With GGA-PBEsol, we obtain for Sr₂NbTiO₆ in #123 a unit-cell parameter a of 5.591 Å, a lattice constant c of 3.970 Å, a crystallographic density Dx of 5.513 g cm⁻³, an average distance from each atom to its closest neighbor of 2.138 Å, a minimum distance from Nb to its nearest neighbors of 1.985 Å and a longest Nb bond length in the first coordination shell of 1.987 Å.
Calculations on Heusler TiCo2Sn in Fm-3m (+2% uniaxial strain along [110]) with PET-OMat-S (machine-learned potential) yield a V/N of 14 Å³ per atom. When unstrained TiCo2Sn (Fm-3m) is measured, the volume is 14.02 Å³/atom (diffraction).
Calculations on TiTaAl₆ in #123 with DFT-LDA yield a V/N of 15 Å³ per atom.
Calculations on a sheet of FeCoO4 (+2% biaxial strain in its plane) with DFT-LDA (remark: doubtful) yield a spin polarization around the Fermi energy of -10.14 % and a strain energy per atom of 6.395 meV atom⁻¹.
With GGA-PBEsol, we obtain for olivine lithium manganese phosphate (+3% axial strain in the [001] direction) (remark: not the ground state) a unit-cell parameter a of 10.29 Å, a unit-cell edge length b of 6.051 Å, a lattice constant c of 4.861 Å, a crystallographic density Dx of 3.441 g cm⁻³, an average distance from each atom to its closest neighbor of 1.714 Å and a minimum distance from O to its nearest neighbors of 1.537 Å. When LiMnPO4 (Pnma) is measured, a = 10.419, b = 6.088, c = 4.73 Å (150 K, four-circle X-ray diffraction, on the paper's own axes). When unstrained LiMnPO4 (lithiophyllite, Pnma) is measured, the density is 3.542 g/cm³ (X-ray cell).
Calculations on tungsten trisulfide (WS₃) in #74 ((010)-plane biaxial strain: +1%) with GGA-PBE yield an electronic density of states near the Fermi level (within about 0.2 eV) of 0.563 states/eV per atom.
Calculations on SnSTe in #216 with GGA-PBEsol yield an electronic density of states near the Fermi level (within about 0.4 eV) of 0.340 states/eV per atom, a modulus of rigidity (Hill average) of 7.67 GPa, a Hill-averaged Young's modulus of 21.45 GPa, a stiffness matrix element C11 of 46.97 GPa, a stiffness matrix element C12 of 29.12 GPa and a stiffness matrix element C44 of 6.93 GPa.
Calculations on Ba2TiSnO6 in Fm-3m with GGA-PBEsol yield a static εr of 31.